DFT results

Q: What does r²SCAN+rVV10 give for ThGe (Fm-3m)?
A: The net magnetic moment μ is 0.00 μB per atom.

Q: What does VASP (PBE) and PyCCE give for ClV⁺ in 3C-SiC at (0, 0, +1)% strain, 0.8% ¹³C and 0.5% ²⁹Si?
A: The number of nuclear memories per center is 0.136 and the free-induction decay time T2* is 6.48 µs.

Q: What does DFT (r2SCAN) give for NbRh3B (Pm-3m) (remark: the magnetic order is undecided)?
A: The maximum local magnetic moment is 0.75 Bohr magnetons, the μ_0M_s is 0.17 T, the magnitude of the spin polarization at the Fermi level is 92 % and the energy gain of the FM state over the most stable alternative spin configuration is 0.0 meV per magnetic atom.

Q: What does r²SCAN+rVV10 give for the (0001) surface plane of Tl2MgS2 (P-3m1)?
A: The VBM depth below vacuum is 4.54 eV.

Task: estimate the rev-vdW-DF2 result for Rb6PtTe (Amm2).
Answer: mass density 3.28 g/cm^3, formation energy with respect to competing phases 85 meV/atom and DOS at the Fermi level 0.31 per eV per atom

Q: What does a learned potential, on a structure that the potential relaxed and DFT didn't give for Ni2AsTe2 (P6_3mc)?
A: The volume of the MLFF-optimized structure without DFT optimization is 19.02 Å^3/atom, the MLIP formation energy (MLIP-relaxed structure, no DFT relaxation) is -0.264 eV/atom and the machine-learned force field energy above the hull of competing phases (MLFF-optimised geometry, not optimised by DFT) is 49 meV/atom.

Q: What does DFT (r2SCAN) give for substitutional Pt on the Ta site in Pb3Ta4O13 (R3m)?
A: The full width at half maximum of the defect emission at 300 K is 0.70 eV and the defect electron-phonon coupling strength (Huang-Rhys S) is 16.1.

Q: What does r²SCAN+rVV10 give for the (01-12) surface plane of RhF3 (R-3c)?
A: The surface energy is 1.23 J/m2.

Q: What does r²SCAN+rVV10 give for ZnBeO2 (Pmc2_1)?
A: The net magnetic moment μ is 0.00 μB per atom.

Task: estimate the DFT code (r²SCAN) result for K-doped SnSe (10^18.5 cm⁻³) grown at 700 °C with an anion share of 1.
Answer: log10 of the hole concentration in cm⁻³ 20.40, common logarithm of the compensating charge per cubic centimetre 15.6 and supersaturation of the dopant -0.161 eV

Q: What does DFT (r2SCAN) give for Al2O3: α-Al2O3 with 3 H added, in charge state +1, structure d5c7b5?
A: The energy relative to the initial configuration is -2.79 eV.

Task: estimate the DFT (r2SCAN) result for LaPt3Be2 (P6/mmm).
Answer: enthalpy of formation -1.02 eV/atom

Q: What does DFT (r2SCAN) give for the (11-1) surface plane of Ca2Ir2Si (C2/c)?
A: The work function Φ is 2.90 eV.

Task: estimate the DFT (PBEsol) result for Tb2Mg3Ni3 (Cmmm) (remark: 4f moments left out).
Answer: net magnetic moment μ 0.00 μB per atom

Q: What does our DFT code (PBE) give for CoSi2-contacted silicon with a type-B interface and 1/3 B occupancy of plane 1 at a doping level of 1.5×10²⁰/cm³?
A: The interface separation work (W_sep) is 2.65 J/m2, the Fermi-level depth (in the slab's own bands) is 0.0018 eV, the log₁₀(n-type contact resistivity ρc) is -8.04 Ω cm² and the log10 specific contact resistivity, p-type is -8.92 Ω cm².

Q: What does r²SCAN+rVV10 give for the (112) surface plane of LiGaGeO4 (P4_122)?
A: The semilocal IP is 7.57 eV and the semilocal electron affinity χ = E_vac − EC is 3.92 eV.

Task: estimate the r²SCAN+rVV10 result for ordered Ga0.5Al0.5 (P3m1).
Answer: enthalpy of formation 0.09 eV/atom

Q: What does our DFT code (PBEsol) give for Ru: the Ru(0001) surface with 4 Cl added, structure 9f0b18?
A: The energy relative to the initial configuration is 0.00 eV.

Q: What does VASP (PBEsol with hybrid band edges) give for SnSe doped with silver (10^16.5 cm⁻³) and lead (10^19.4 cm⁻³) at a growth temperature of 350 °C and an anion share of 1?
A: The log10 of the hole concentration in cm⁻³ is 18.31, the acceptor ionisation energy is 0.00916 eV, the common logarithm of the compensating charge per cubic centimetre is 12.61, the common logarithm of the solubility per cubic centimeter is 18.59 and the supersaturation of the dopant is -0.232 eV.

Task: estimate the DFT code (r²SCAN) result for Ga-doped Si (10^18.9 cm⁻³) grown at 1050 °C (remark: an upper limit).
Answer: common logarithm of the compensating charge per cubic centimetre 12

Task: estimate the VASP (PBEsol with hybrid band edges) result for Nb-doped MoSe2 (10^20.7 cm⁻³) grown at 900 °C with an anion share of 0.65.
Answer: log10 of the hole concentration in cm⁻³ 20.70, common logarithm of the solubility per cubic centimeter 20.56 and supersaturation of the dopant 0.0788 eV

Task: estimate the DFT (r2SCAN) result for Nd2NiGe3 (Imm2).
Answer: mass density 7.38 g/cm^3, formation energy with respect to competing phases 34 meV/atom and DOS at the Fermi level 0.40 per eV per atom

Task: estimate the DFT (r2SCAN) result for NaBiO3 (Cmcm).
Answer: volume 13.2 Å^3/atom
In the lab, NaBiO3 (R-3) shows a volume of 14.31 Å³/atom (diffraction).

Task: estimate the DD-RSH-CAM with spin-orbit coupling result for LaOI (P4/nmm).
Answer: calculated DD-RSH-CAM minimum direct gap minus fundamental gap 0.00 eV

Q: What does DFT (r2SCAN) give for YbCo2Ge2 (I4/mmm)?
A: The net magnetic moment μ is 0.00 μB per atom.

Task: estimate the HSE06 defect energies in mass action result for Nb-doped MoS2 (10^19 cm⁻³) grown at 700 °C with an anion share of 0.7.
Answer: log10 of the hole concentration in cm⁻³ 17.91 and supersaturation of the dopant -0.573 eV

Task: estimate the DFT (r2SCAN) result for Na2Al2O(BO3)2 (P-31c).
Answer: mass density 2.53 g/cm^3, formation energy with respect to competing phases 11 meV/atom and cohesive energy 5.97 eV/atom
In the lab, Na2Al2O(BO3)2 (P-31c) shows a density of 2.532 g/cm³ (trigonal, powder, calculated from X-ray cell, X-ray Rietveld refinement).

Q: What does G₀W₀@r²SCAN, before the exciton give for spinel ZnGa2O4 (Fd-3m)?
A: The calculated G₀W₀ quasiparticle gap (excitonic effects neglected) is 4.98 eV.

Task: estimate the DFT (r2SCAN) result for MoB2P4 (P6_3/mmc).
Answer: mass density 4.21 g/cm^3 and cohesive energy 4.96 eV/atom

Task: estimate the r²SCAN+rVV10, against HSE06's band edges result for substitutional Tl on the Pb site in PbThI6 (P-31c).
Answer: donor transition level below the conduction band minimum 2.94 eV, EA − EV 0.76 eV and ionisation energy of the defect's deepest level with respect to the closer band edge 0.76 eV

Q: What does DFT (r2SCAN) give for alpha-GdB3O6 (remark: the magnetic order is undecided)?
A: The maximum local magnetic moment is 6.88 Bohr magnetons, the μ_0M_s is 0.83 T and the energy gain of the FM state over the most stable alternative spin configuration is 0.0 meV per magnetic atom.

Q: What does VASP (PBE, rigid bands) give for CH3|Si4|CH3 with 5×10¹² electrons per cm²?
A: The Stark contribution to the band-gap shift is -37 meV, the gate bias voltage is 2.06 V and the capacitance equivalent thickness is 1.83 nm.